{"formula": "ordered Ga0.5Al0.5N", "sg": "P3m1, no. 156", "xc": "PBE", "remark": "doubtful: it includes the strain energy of another functional's geometry", "formation energy [eV per atom]": -0.8}
{"formula": "ordered Hf0.25Zr0.75O2", "sg": "I-42m, no. 121", "xc": "PBE", "formation energy [eV per atom]": -3.4}
{"formula": "MoO3", "sg": "Pm-3m", "xc": "PBEsol", "formation energy [eV per atom]": -1.9, "measured": "MoO3 (Pnma): formation enthalpy -755 kJ/mol, or -1.956 eV/atom (298 K)"}
{"formula": "ordered InP0.5Sb0.5", "sg": "R3m, no. 160", "xc": "PBEsol", "formation energy [eV per atom]": -0.1}
{"formula": "Co2NiSi6", "sg": "I4/mmm, no. 139", "xc": "SevenNet-0 (machine-learned potential)", "formation energy [eV per atom]": -0.5}
{"formula": "HfVP2", "sg": "Imm2, no. 44", "xc": "SCAN", "remark": "doubtful: it includes the strain energy of another functional's geometry", "formation energy [eV per atom]": -1.0}
{"formula": "ZrTi3O8", "sg": "C222", "xc": "rSCAN", "remark": "doubtful: it includes the strain energy of another functional's geometry", "formation energy [eV per atom]": -3.4}
{"formula": "LiLaCu4Ge4", "sg": "P4mm, no. 99", "xc": "PBEsol", "formation energy [eV per atom]": -0.3}
{"formula": "Ru6PtNiSi4", "sg": "Pm, no. 6", "xc": "LDA", "remark": "doubtful: it includes the strain energy of another functional's geometry", "formation energy [eV per atom]": -0.4}
{"formula": "TiO", "sg": "P-62m", "xc": "PBE", "formation energy [eV per atom]": -2.6, "measured": "TiO (Fm-3m): formation enthalpy -518.4 kJ/mol, or -2.6864 eV/atom (298 K, nonstoichiometric compound)"}
{"formula": "Sn2CTe6", "sg": "C222, no. 21", "xc": "SCAN", "remark": "doubtful: it includes the strain energy of another functional's geometry", "formation energy [eV per atom]": 0.5}
{"formula": "AgInS2", "sg": "Ama2, no. 40", "xc": "PBEsol", "formation energy [eV per atom]": -0.4}
{"formula": "Zn2Ta2O7", "sg": "Fd-3m, no. 227", "xc": "revPBE", "remark": "doubtful: it includes the strain energy of another functional's geometry", "formation energy [eV per atom]": -2.1}
{"formula": "stannite Cu2HgSnSe4", "sg": "I-42m, no. 121", "xc": "PBE+rVV10L", "remark": "doubtful: it includes the strain energy of another functional's geometry", "formation energy [eV per atom]": -0.3}
{"formula": "Ta2NbMoP4", "sg": "Pmm2", "xc": "LDA", "remark": "doubtful: it includes the strain energy of another functional's geometry", "formation energy [eV per atom]": -1.0}
{"formula": "ordered W0.5Mo0.5O3", "sg": "P2_1/m, no. 11", "xc": "r2SCAN+rVV10", "formation energy [eV per atom]": -2.2}
{"formula": "Hf2ZrTiN4", "sg": "Cm, no. 8", "xc": "LDA", "formation energy [eV per atom]": -2.2}
{"formula": "NiGeAs", "sg": "F-43m, no. 216", "xc": "PBE", "formation energy [eV per atom]": -0.1}
{"formula": "wurtzite ZnS", "sg": "P63mc", "xc": "PET-OMat-S (machine-learned potential)", "formation energy [eV per atom]": -0.8, "measured": "ZnS (F-43m): formation enthalpy -206.1 kJ/mol"}
{"formula": "WSTe", "sg": "R3m, no. 160", "xc": "PBEsol", "remark": "doubtful: it includes the strain energy of another functional's geometry", "formation energy [eV per atom]": -0.4}
{"formula": "Li2Co3SbO8", "sg": "R-3m, no. 166", "xc": "PBE+U", "formation energy [eV per atom]": -1.8}
{"formula": "ordered Sn1.5Ge1.5N4", "sg": "C2, no. 5", "xc": "PET-OMAD-S (machine-learned potential)", "formation energy [eV per atom]": 0.1}
{"formula": "InGa3Al2P6", "sg": "Cm, no. 8", "xc": "PBE", "formation energy [eV per atom]": -0.4}
{"formula": "PtNi3Ge4", "sg": "Cmmm, no. 65", "xc": "PBEsol", "formation energy [eV per atom]": -0.1}